Simulation summary

| Crystal | Space group | System | observed | Theory | Remark | Result |
|---|---|---|---|---|---|---|
| orthorhombic ordered Mg$_{0.625}$Cd$_{0.375}$Te | P222, orthorhombic | - | - | HSE06@PBE | - | calculated band gap 2.47 eV |
| orthorhombic Ge$_2$Si | Imma, orthorhombic | +1.5% shear strain between [001] and [100] | - | GFN1-xTB (tight binding) | - | energy relative to the unstrained cell 0.750 meV/atom; shear stress 0.683 GPa |
| half-Heusler HfNiSi | - | at 16 GPa | - | PBEsol | - | calculated band gap 0.79 eV |
| full-Heusler TiRu$_2$Al | - | - | - | r2SCAN | - | volume 13.9 Å³/atom |
| tetragonal strontium zirconium hafnium oxide (Sr$_3$ZrHf$_2$O$_9$) | P4/mmm, tetragonal | -1.5% biaxial strain in the (001) plane | - | PBEsol | - | lattice constant a 4.052 Å; lattice constant c 12.42 Å; density 6.961 g/cm³; mean distance to the nearest neighbour 2.202 Å; shortest distance from O to its first shell of neighbours 2.026 Å; longest distance from O to its first shell of neighbours 2.083 Å |
| YInN2 | P4/nmm | - | - | PBE | - | volume 14.0 Å³/atom |
| rutile SnO$_2$ | P4$_2$/mnm, tetragonal | +2.4% biaxial strain in the (110) plane | unstrained SnO2 (P42/mnm): volume 11.91 Å³/atom (diffraction) | PBEsol | - | volume 12.6 Å³/atom |
| cubic ordered Mg$_2$Sn$_{0.5}$Si$_{0.5}$O$_4$ | F-43m, cubic | +1.5% biaxial strain in the (001) plane | - | PBE | - | static permittivity 10.6 |
| L21 Ru$_2$FeSn | - | - | - | SevenNet-l3i5 (machine-learned potential) | - | energy of formation 0.03 eV/atom |
| trigonal ordered VW$_{0.5}$Mo$_{0.5}$S$_4$ | P3m1, trigonal | - | - | PBE | doubtful: it includes the strain energy of another functional's geometry | energy of formation -0.84 eV/atom |
| orthorhombic hafnium iridium rhodium arsenide (HfIr$_3$Rh$_3$As$_4$) | Amm2, orthorhombic | -1% biaxial strain in the (100) plane | - | PBEsol | - | density of states within about 0.4 eV of the Fermi level 0.512 states/eV per atom |
| NaLaRu2O6 | Imm2 | - | - | MACE-MPA-0 (machine-learned potential) | - | bulk modulus 166 GPa |
| orthorhombic CSi$_3$ | Fmm2, orthorhombic | - | - | PBE | - | volume 15.7 Å³/atom |
| tetragonal strontium lanthanum niobium oxide (Sr$_2$LaNbO$_6$) | P4/mmm, tetragonal | - | - | r2SCAN | doubtful: it includes the strain energy of another functional's geometry | energy of formation -2.92 eV/atom |
| B2 NiAl | - | - | volume 11.96 Å³/atom (diffraction) | PBE | - | volume 12.1 Å³/atom |
| TaSbO5 | I4mm | at 3 GPa | - | PBE | - | lattice constant a 5.306 Å; lattice constant c 9.124 Å; density 4.949 g/cm³; mean distance to the nearest neighbour 1.894 Å; shortest distance from Ta to its first shell of neighbours 1.852 Å; longest distance from Ta to its first shell of neighbours 1.926 Å |
| orthorhombic magnesium cobalt oxide (MgCoO$_2$) | Pmn2$_1$, orthorhombic | +2% biaxial strain in the (010) plane | - | HSE03 | - | net moment 0.75 μB/atom |
| tetragonal chromium manganese sulfide (CrMnS$_2$) | P4/mmm, tetragonal | - | - | PBE | doubtful | density of states within about 0.2 eV of the Fermi level 3.137 states/eV per atom; mean Fermi velocity 1.207 10⁵ m/s; spin polarisation near the Fermi level -4.65 %; largest spin moment on one atom 0.180 μB |
| monoclinic lead bismuth selenide (Pb$_7$Bi$_4$Se$_{13}$) | C2/m, monoclinic | - | volume 28.80 Å³/atom (300 K, diffraction) | GFN1-xTB (tight binding) | - | volume 26.1 Å³/atom |
| orthorhombic strontium bismuth tantalum oxide (Sr$_2$BiTaO$_6$) | Pmm2, orthorhombic | on the lattice of Ca2BiTaO6 | - | PBE0 | - | calculated band gap 3.23 eV |
| hexagonal K$_3$Sb | - | - | - | LDA | doubtful | hole mass (harmonic mean over directions) 1.255 m_e |
| trigonal Ga$_2$AlPAs$_2$ | P3m1, trigonal | -1.5% biaxial strain in the (11-20) plane | - | SCAN | - | hole mass (harmonic mean over directions) 0.176 m_e; energy relative to the unstrained cell 4.536 meV/atom; mean in-plane stress, positive in tension -2.619 GPa |
| monoclinic In$_6$P$_5$As | Cm, monoclinic | +1% uniaxial strain along [001] | - | GFN1-xTB (tight binding) | - | energy relative to the unstrained cell 0.544 meV/atom; uniaxial stress, positive in tension 0.662 GPa |
| orthorhombic zirconium ruthenium silicide (ZrRuSi$_2$) | Pmc2$_1$, orthorhombic | - | - | PBEsol | - | density 6.643 g/cm³; mean distance to the nearest neighbour 2.487 Å; lattice constant a 3.029 Å; lattice constant b 7.055 Å; lattice constant c 5.812 Å; mean distance from the Ru site to its 6 nearest neighbours 2.455 Å |
| trigonal ordered MgS$_{0.5}$Se$_{0.5}$ | P3m1, trigonal | +2% uniaxial strain along [0001] | - | PBEsol | - | lowest optical phonon at the zone centre (negative if imaginary) 68.07 cm⁻¹; mean electronic relative permittivity 4.434 |
| SnBiSbS4 | R3m | - | - | r²SCAN+SOC | doubtful: it includes the strain energy of another functional's geometry | energy of formation -0.14 eV/atom |
| hexagonal Laves phase TiFe$_2$ | - | -2.4% biaxial strain in the (0001) plane, other dimensions held | - | LDA | - | density of states within about 0.4 eV of the Fermi level 1.271 states/eV per atom; energy relative to the unstrained cell 25.01 meV/atom; mean in-plane stress, positive in tension -14.97 GPa; spin polarisation near the Fermi level -0.53 % |
| ordered Zn$_{0.5}$Hg$_{0.5}$Br$_2$ | - | 2D slab | - | WC | - | electron affinity 4.45 eV |
| trigonal TaW$_3$S$_7$Se | P3m1, trigonal | +3% biaxial strain in the (0001) plane, other dimensions held | - | rev-vdW-DF2 | - | density of states within about 0.4 eV of the Fermi level 0.184 states/eV per atom; energy relative to the unstrained cell 28.51 meV/atom; mean in-plane stress, positive in tension 7.586 GPa |
| trigonal rubidium platinum carbide (Rb$_2$PtC$_2$) | P-3m1, trigonal | - | - | GW (G0W0@PBEsol) | - | calculated band gap 1.57 eV |
| tetragonal tungsten selenide (WSe$_3$) | P4/mbm, tetragonal | - | - | HSE06@PBE | - | calculated smallest direct gap 1.183 eV |
| triclinic Cu$_2$ZnSnS$_3$Se | P1, triclinic | - | - | PBEsol | - | volume 20.2 Å³/atom |